At the scalar-relativistic MP2 level, a pair of neutral Rb and Hf atoms in vacuum (state: lowest found, energy reference: free atoms) (remark: not checked against measurements) shows an interaction energy (0.45 Å apart) of 4375.3 eV, an interaction energy (0.5 Å apart) of 3139.7 eV, an interaction energy (0.6 Å apart) of 1640.3 eV, an interaction energy (0.7 Å apart) of 920.8 eV, an interaction energy (0.8 Å apart) of 552.7 eV and an interaction energy (0.9 Å apart) of 344.7 eV.

According to r2SCAN+rVV10, a 5-atom Cu cluster on bare bixbyite In2O3(111) (no reaction with the surface) (remark: this method missed its lab check) has an energy of the heaped or upright form less the flat-lying form of 0.06 eV.

According to rev-vdW-DF2, CHC(O)CHC(C)O* dissociation to CC(O)CHC(C)O* + H* at the (211) surface of rhodium (remark: this method missed its lab check) has an activation barrier from the adsorbed reactant of 0.54 eV.

According to r2SCAN on HSE06 geometries, the carbon–carbon complex (C_i–C_i) in cubic diamond (carbon) (charge +1, spin 1/2, about C2h symmetry, nucleus: C with 4 C at 1.33 to 1.54 Å, 1.33 Å from the atom with the most spin, mean of 4 alike) (remark: in a test radical the isotropic part was over 25% off the all-electron value) has an isotropic ¹³C hyperfine coupling a of -9.25 MHz and an axial ¹³C hyperfine coupling b (A∥ = a + 2b) of -2.26 MHz.

At the r2SCAN ΔSCF on r2SCAN+rVV10 geometries level, a C atom (in C4H9O; bonded to 3 H and C) of reacted butanal (turned into C4H9O (with H from the slab, on Si)) on (2×1)-reconstructed Si(100) surface with each dimer atom capped by one H (0.85 nm⁻² coverage) (remark: other products may be lower) shows a core-level C 1s binding energy (from the vacuum level of the adsorbate-free surface, calibrated to one measured line) of 289.47 eV.

According to r2SCAN+rVV10, HNMe2 adsorbed on amorphous SiO2 with 4.1 Si-CH3 per nm² (0.69 intact molecules per nm²) (remark: one small patch, and a learned potential made the glass) has a net Bader charge on the adsorbate of 0.02 e and a vacuum level shift on adsorption of 0.07 eV.

According to BEEF-vdW on rescaled rev-vdW-DF2 geometries, the Ni_Si defect 4.4 Å beneath the Co/Si-terminated (100) surface of CoSi (remark: the same calculation in rev-vdW-DF2 missed its lab check on pure metals; the clean slab may be magnetic) has a substitution energy (Ni taken from ferromagnetic solid Ni, Si returned to solid Si) of 1.60 eV.

According to r²SCAN, an Al atom inserted into amorphous Na2Si2O5 (in charge state 0, mean value across supercells) (remark: not checked against measurements; a learned potential made the glass; charge or spin leaves the guest in some cells; a saddle is unconfirmed; a lower path may be missing) has a barrier to migrate 10 Å from its lowest site of 4.00 eV.

At the scalar-relativistic LDA level, an isolated pair of neutral C and Na atoms (lowest electronic state found, relative to the separate atoms) (remark: not checked against measurements) shows an interaction energy (0.3 Å apart) of 735.1 eV, an interaction energy (0.35 Å apart) of 520.4 eV, an interaction energy (0.4 Å apart) of 372.3 eV, an interaction energy (0.45 Å apart) of 269.1 eV, an interaction energy (0.5 Å apart) of 196.9 eV and an interaction energy (0.6 Å apart) of 109.4 eV.

At the HSE06 on r2SCAN geometries level, an In atom (bonded to 5 O; 2.54 Å from the defect) at interstitial H (charge +1; as a hydroxyl; nearest metals Zn at 2.5 Å, In at 2.5 Å, Zn at 2.8 Å, In at 2.8 Å and Zn at 2.8 Å) in amorphous 1:3:6 indium-gallium-zinc oxide (remark: such values missed their lab check, which had only other elements; a learned potential made the glass) shows a quadrupole coupling C_Q of ¹¹⁵In of 248 MHz.

According to r2SCAN+rVV10, NMe3 adsorbed on β-Si3N4(0001) with 6.0 F and 6.0 NH per nm² (0.67 intact molecules per nm²) has a deformation energy of the surface of 0.02 eV, a deformation energy of the adsorbate of 0.01 eV, an interaction energy of the deformed adsorbate and surface of -0.57 eV and a nonlocal dispersion term of the adsorption energy of -0.27 eV.

At the LAK on r2SCAN geometries level, an O atom (bonded to 1 Ga and 2 Zn at 1.86 to 1.97 Å) in amorphous 2:2:1 indium-gallium-zinc oxide (defect-free, melt-quenched sample 5) (remark: such values missed their lab check; a learned potential made the glass) shows a quadrupole coupling C_Q of ¹⁷O of 2.67 MHz.

At the r²SCAN level, B trapped at a vacancy of Ti in Ti2AlC (titanium aluminum carbide) [P6_3/mmc] (B coordinated by 3 C) (remark: rough, from a coarse k-mesh) shows a relaxation volume of -5.9 Å³.

According to harmonic transition-state theory on r2SCAN+rVV10//rev-vdW-DF2, the reaction AlH(CH3)I* → AlH(CH3)* + I* on Al-terminated γ-TiAl(110) (remark: the same calculation in rev-vdW-DF2 missed its lab check on barriers; the slab's lower magnetic state isn't used) has a log10 of the forward rate constant in s⁻¹ (200 °C) of 11.7, a log10 of the forward rate constant in s⁻¹ (300 °C) of 11.8, a log10 of the forward rate constant in s⁻¹ (400 °C) of 11.9, a log10 of the backward rate constant in s⁻¹ (300 °C, per site at unit coverages) of 11.9 and a log10 of the reaction probability per collision from the gas (300 °C) of 0.0.

At the DD-PBE0 on r2SCAN geometries level, an extra Mo atom in silicon-rich hydrogenated amorphous silicon nitride (SiN:H) with 13% H (charge +4, Fermi level at mid-gap, mean over cells' lowest sites) (remark: not checked against measurements; the glass is a bond-switching model; charge or spin leaves the guest in some cells) shows a solution energy (against a free Mo atom) of 2.87 eV.

According to r2SCAN+rVV10//rev-vdW-DF2, the (011) hafnium monosilicide surface [Pnma] (outer planes as cut: Si2/Si2/Hf2/Hf2 at depths of 0.0/0.7/1.5/2.2 Å, axes: 6.9 × 3.8 × 5.2 Å) (remark: not checked against measurements) has a work function of 5.18 eV.

At the ωB97M-V//ωB97X-D3(BJ) level, the gas-phase dissociation AlMe(OSiH3)⁻ → AlMe + SiH3O⁻ (remark: not checked against measurements) shows a dissociation energy at 0 K of 2.25 eV.

At the r2SCAN-D4//ωB97X-D3(BJ) level, gaseous CaI (name: calcium monoiodide) (remark: not checked against measurements; probably a little low, as the bonds to iodine come out too short) shows a vertical electron affinity of 1.04 eV and an anion vertical detachment energy of 1.12 eV.

According to PBE0-D3(BJ)//ωB97X-D3(BJ), the gas-phase dissociative electron attachment e⁻ + Y(OMe)3 → Y(OMe)2 + OCH3⁻ (remark: not checked against measurements) has a thermochemical threshold energy at 0 K of 3.10 eV.

At the r2SCAN-D4//PBE0-D3(BJ) level, the gas-phase reaction Hf2F8 → 2 HfF4 (remark: not checked against measurements) shows a dissociation enthalpy at 298 K of 97.3 kJ/mol.

According to HSE, missing O atom with S added, near the boundary of amorphous SiO2 on amorphous InGaZnO4 (1.3 angstroms inside the InGaZnO4 (amorphous) from interface 1) (remark: one site in one model; this method missed its lab check) has an isotropic S-33 hyperfine coupling of the atom with the most spin (charge state +1) of 37.0 MHz.

Experimentally, NbC (Fm-3m) has a = 4.47 Å (rock salt cubic, powder, X-ray diffraction). At the r²SCAN level, niobium carbide [Fm-3m] shows a lattice constant a of 4.482 Å and a formation energy (against diamond) of -0.69 eV/atom.

According to GGA-PBEsol, polar Pca2₁ Hf0.5Zr0.5O2 with cation-site fractions of 3.12% Mg and 3.12% W (zero stress, single Hf15Zr15MgWO64 SQS, single domain, axis 1 ∥ long axis, axis 3 ∥ P (fluorite reference)) (remark: not checked against measurements) has an elastic constant C44 of 83 GPa, an elastic constant C55 of 83 GPa and an elastic constant C66 of 120 GPa.

At the ωB97M-V/SMD//B3LYP-D4 with 12 explicit outer waters level, the complexation equilibrium [MoF5(H2O)]⁻(aq) + F⁻(aq) ⇌ [MoF6]²⁻(aq) + H2O (remark: this method missed its lab check; the method's mean absolute error on like measurements is 1.8 log units) shows a log10 of the binding constant at 25 °C of -0.7 and a standard Gibbs energy of reaction at 25 °C of 3.8 kJ/mol.